Calculated properties

With r2SCAN, we obtain for cubic Zr₄C₃N (No. 221) (remark: doubtful: it includes the strain energy of another functional's geometry) an excess enthalpy over a mechanical mixture of Fm-3m ZrN and Fm-3m ZrC of -46.20 meV/atom.
With r2SCAN, we obtain for a (110) slab of cubic Ru-Fe-Sn compound Ru₂FeSn (No. 225) (8.7 Å slab) a N(E) within ~0.2 eV of E_F of 0.657 states/eV per atom, a degree of spin polarisation around E_F of 16.39 % and a max. atomic spin moment m_s of 3.265 Bohr magnetons.
With LDA, we obtain for a (010) slab of orthorhombic Ti-Mo compound TiMo (No. 65) (11.6 Å slab) a surface energy of 2.62 J/m².
Calculations on monoclinic Lu₂TaAsO₈ (No. 8) with revPBE yield a V/N of 12.5 Å³ per atom.
With SevenNet-0 (machine-learned potential), we obtain for a neutral vanadium-on-W antisite in orthorhombic tungsten vanadium sulfide (WVS₄) (No. 38) (biaxially strained by -3% in the (10-10) plane, supercell of 24 atoms, pure-element chemical potentials) (remark: doubtful: it includes the strain energy of another functional's geometry) a defect formation enthalpy ΔH_f of -0.11 eV.
With r2SCAN, we obtain for the (110) surface of diamond-cubic Ge (Fd-3m) (10.2 Å film, hydrogen-capped) a surface energy referenced to the bulk and molecular H₂ of 0.337 J/m².
With SCAN, we obtain for LiO (P-62m) a calculated widest gap in the density of states around E_F of 2.627 eV and a calculated energy gap between occupied and unoccupied states of 2.627 eV. Experimentally, LiO (P63/mmc) has an optical gap of 3.0 eV (powder, 295 K, UV/Vis diffuse reflectance).
Calculations on the (001) surface of MnP-type NiSi (Pnma) (13.8 Å film) with r2SCAN yield a calculated E_gap of 0.00 eV. Experimentally, bulk NiSi (Pnma) has a band gap of 0 eV (metallic, no gap).
Calculations on a neutral Nb-on-Sb antisite in cubic niobium aluminum antimonide (Nb₆AlSb) (No. 200) (32 atoms/cell) with PBEsol yield a N(E) within ~0.4 eV of E_F of 1.028 states/eV per atom.
With PBEsol, we obtain for a substitutional Bi impurity at the Ge site (4-fold site) in orthorhombic Sn₃Ge₃N₈ (No. 44) (1 out of 6) a calculated energy gap between occupied and unoccupied states of 0.000 eV.
Calculations on the neutral Zn vacancy in orthorhombic cadmium zinc tin oxide (CdZnSnO₄) (No. 51) (28 atoms/cell) with PBE yield a cell spin magnetic moment of 2.001 Bohr magnetons and a max. atomic spin moment m_s of 0.434 Bohr magnetons.
With PBE, we obtain for a (111) slab of Co (~8 Å thick, outermost Co replaced by Ag) a total magnetic moment per atom of 0.81 μB/atom.
Calculations on a neutral Mg vacancy (10-fold site) in Mg4AlSb (R-3m) (24-atom cell, from the pure elements) with PBE (remark: doubtful: it includes the strain energy of another functional's geometry) yield a defect formation enthalpy ΔH_f of 0.99 eV.
With r2SCAN, we obtain for rhombohedral In₃Al₂AsSb₄ (No. 160) (remark: doubtful: the gap is so narrow that the bands may be crossed or inverted) a calculated minimum direct band gap of 0.023 eV.
Calculations on a (010) slab of orthorhombic hafnium zirconium titanium nitride (HfZrTiN₃) (No. 44) (6.7 Å slab) with r²SCAN+rVV10 yield a surface energy of 1.81 J/m².
With SCAN, we obtain for a (110) slab of tetragonal magnesium tungsten oxide (MgWO₄) (No. 141) (4.8 Å slab) an ionisation energy of 7.74 eV.
With LDA, we obtain for a (110) slab of L10 NiFe (No. 123) (8.7 Å slab) a N(E) within ~0.2 eV of E_F of 1.040 states/eV per atom, a degree of spin polarisation around E_F of -40.18 % and a max. atomic spin moment m_s of 2.820 Bohr magnetons.
With PET-MAD-S 1.6 (machine-learned potential), we obtain for rhombohedral PbCdSSe (No. 160) a V/N of 29.0 Å³ per atom.
Calculations on a (001) slab of fcc Sr (18.0 Å slab) with revPBE (remark: doubtful: it includes the strain energy of another functional's geometry) yield a surface energy of 0.31 J/m².
With PBE, we obtain for a (10-10) slab of rhombohedral vanadium niobium carbide (VNbC₂) (No. 166) (4.4 Å slab) a N(E) within ~0.2 eV of E_F of 0.534 states/eV per atom.
With PBEsol, we obtain for cubic Al-In compound Al₃In (No. 221) a B_0 of 67 GPa.
Calculations on a substitutional Br impurity at the Te site (site 2 of 3) in a sheet of Bi₂Sb₂Se₃Te₃ (1 out of 6) with PBEsol (remark: doubtful) yield a WF of 4.61 eV.
Calculations on an atomically thin sheet of monoclinic Sn₂S₃Se (No. 6) (2L) with MACE-MPA-0+D3(BJ) (machine-learned potential) yield a cleavage energy of 0.36 J/m².
Calculations on a (110) slab of bcc Fe (No. 229) (9.9 Å slab) with PBE yield a N(E) within ~0.2 eV of E_F of 1.159 states/eV per atom, a degree of spin polarisation around E_F of 20.26 % and a max. atomic spin moment m_s of 2.476 Bohr magnetons.